{"compound": "trigonal Hf5TaCN5", "space_group": "P3m1", "method": "PET-OMAD-S (machine-learned potential)", "minimum optical phonon frequency ω_min at the Γ point (imaginary modes negative) [1/cm]": 70.34}
{"compound": "trigonal Re2SSe3", "space_group": "P-3m1", "method": "PBE+D3(BJ)", "ΔEf [eV/atom]": -0.17}
{"compound": "tetragonal SnTiCa2O6", "space_group": "P4mm", "method": "DFT-PBEsol", "remark": "doubtful: the cell is unstable against strain in DFT", "c11 [GPa]": 270.4, "c12 [GPa]": 89.53, "c13 [GPa]": 104.9, "c33 [GPa]": 112.0, "c44 [GPa]": -24.84}
{"compound": "rhombohedral PtCo3Si4", "space_group": "R3", "system": "+3.6% shear strain between [0001] and [1-100]", "method": "DFT-r2SCAN", "electronic density of states near the Fermi level (within about 0.2 eV) [states/eV per atom]": 0.416}
{"compound": "tetragonal Sn3Cd2MgO6", "space_group": "P4mm", "method": "vdW-DF-cx", "calculated energy band gap [eV]": 0.00}
{"compound": "monoclinic Sn2MgCd3O8", "space_group": "Pm", "system": "+2% biaxial strain in the (100) plane, other dimensions held", "method": "PW91", "calculated lowest direct bandgap [eV]": 0.840}
{"compound": "V3Co4NiSi4", "space_group": "Pm", "method": "DFT-PBE", "volume [Å3/atom]": 11.9}
{"compound": "MgO", "space_group": "Fm-3m", "method": "DFT-r2SCAN", "volume [Å3/atom]": 9.2, "experimental value": "volume = 9.28 Å³/atom (77 K, diffraction)"}
{"compound": "Rb4CdAsP", "space_group": "R3m", "method": "r2SCAN+D3(BJ)", "calculated energy band gap [eV]": 0.93}
{"compound": "hexagonal AuNaTe", "space_group": "P63/mmc", "system": "-1% uniaxial strain along [0001]", "method": "DFT-PBE", "length of lattice vector a [Å]": 4.704, "cell length c [Å]": 8.600, "mass density [g/cm³]": 7.005, "⟨dNN⟩ [Å]": 2.965, "minimum first-shell coordination distance d_min of Au [Å]": 2.716, "maximum distance from Au to its first-shell neighbors [Å]": 2.716, "experimental value": "unstrained AuNaTe (P63/mmc): a = 4.567, c = 8.483 Å (diffraction)"}
{"compound": "cubic manganese diselenide", "space_group": "Pa-3", "method": "r2SCAN+rVV10", "remark": "not the ground state", "calculated energy band gap [eV]": 0.00}
{"compound": "cubic AlInO3", "space_group": "Pm-3m", "method": "SevenNet-l3i5 (machine-learned potential)", "bulk modulus K [GPa]": 192}
{"compound": "tetragonal HgCd2Te3", "space_group": "I-4m2", "method": "DFT-PBEsol", "remark": "without LO-TO splitting", "top zone-centre optical mode [1/cm]": 148}
{"compound": "L10 iron palladium", "method": "DFT-PBEsol", "electronic density of states near the Fermi level (within about 0.2 eV) [states/eV per atom]": 0.635, "avg. Fermi velocity vF [10⁵ m/s]": 4.758, "spin polarisation of the electronic states near the Fermi level [%]": -56.69, "largest atomic spin magnetic moment [Bohr magnetons]": 2.866, "experimental value": "ordered moment = 3.01 μB (for Fe, extrapolated from room temperature to 0 K, by neutron diffraction)"}
{"compound": "tellurium-I", "system": "+4.5% shear strain between [1-100] and [0001]", "method": "PBE+D3", "remark": "without LO-TO splitting", "top zone-centre optical mode [1/cm]": 132, "experimental value": "unstrained Te (P3221): highest zone-centre phonon = 142 cm⁻¹ (Raman)"}
{"compound": "tetragonal V3Ca2NaO10", "space_group": "P4/mmm", "method": "MACE-MPA-0 (machine-learned potential)", "minimum optical phonon frequency ω_min at the Γ point (imaginary modes negative) [1/cm]": -215.0}
{"compound": "hexagonal palladium monogermanide", "space_group": "P63/mmc", "method": "DFT-PBEsol", "ΔEf [eV/atom]": -0.10}
{"compound": "hexagonal AlInTi4C2", "space_group": "P-6m2", "method": "PET-OMAD-S (machine-learned potential)", "shear modulus (VRH average) [GPa]": 93.15, "Young's modulus E in the Hill approximation [GPa]": 225.5, "c11 [GPa]": 269.0, "c12 [GPa]": 72.91, "c13 [GPa]": 61.81, "c33 [GPa]": 240.2}
{"compound": "tetragonal Co6MoTa", "space_group": "P4/mmm", "method": "DFT-PBEsol", "remark": "doubtful: it includes the strain energy of another functional's geometry", "ΔEf [eV/atom]": -0.15}
{"compound": "cubic NbTaK2S6", "space_group": "Fm-3m", "method": "revPBE", "remark": "doubtful: it includes the strain energy of another functional's geometry", "ΔEf [eV/atom]": -0.91}
{"compound": "Mg2Zn3O5", "space_group": "R3m", "method": "DFT-PBE", "electron effective mass [m_e]": 0.23}
{"compound": "monoclinic Ni3IrSi4", "space_group": "Pm", "method": "DFT-PBE", "volume [Å3/atom]": 12.9}
{"compound": "tetragonal MgKAs", "space_group": "P4/nmm", "system": "-1.5% biaxial strain in the (100) plane", "method": "DFT-PBE", "E_strained − E_unstrained [meV per atom]": 2.578, "mean biaxial stress (tension positive) [GPa]": -1.014}
{"compound": "antiperovskite ZnCNi3", "system": "+3% biaxial strain in the (001) plane", "method": "DFT-PBE", "mass density [g/cm³]": 7.551, "⟨dNN⟩ [Å]": 2.052, "minimum first-shell coordination distance d_min of Zn [Å]": 2.681, "maximum distance from Zn to its first-shell neighbors [Å]": 2.745}
{"compound": "monoclinic WHfO5", "space_group": "Pm", "system": "-1.2% uniaxial strain along [001]", "method": "PET-OMAD-S (machine-learned potential)", "E_strained − E_unstrained [meV per atom]": 0.495, "uniaxial tensile stress (negative in compression) [GPa]": -0.909}
{"compound": "In2BP3", "space_group": "P3m1", "method": "PET-OMAD-S (machine-learned potential)", "ΔEf [eV/atom]": 0.11}
{"compound": "ZrSSe", "system": "sheet", "method": "DFT-HSE06", "calculated energy band gap [eV]": 1.45}
{"compound": "rutile germania", "system": "at 9 GPa", "method": "PBE+SOC", "calculated lowest direct bandgap [eV]": 2.071, "experimental value": "GeO2 (rutile, P42/mnm) at ambient pressure: optical gap = 5.35 eV (direct-allowed transition)"}
{"compound": "orthorhombic MnZr3Hf4", "space_group": "Pmm2", "system": "+1.12% shear strain between [001] and [010]", "method": "DFT-PBE", "net magnetization [Bohr magnetons per atom]": 0.44}
{"compound": "Pb2MgIrO6", "space_group": "Fm-3m", "method": "MACE-MPA-0 (machine-learned potential)", "minimum optical phonon frequency ω_min at the Γ point (imaginary modes negative) [1/cm]": -162.2}
{"compound": "cubic Hg2Pt2O7", "space_group": "Fd-3m", "method": "DFT-PBE", "volume [Å3/atom]": 12.5}
{"compound": "trigonal Hg2CdSTe2", "space_group": "P3m1", "method": "DFT (LDA)", "bulk modulus K [GPa]": 50}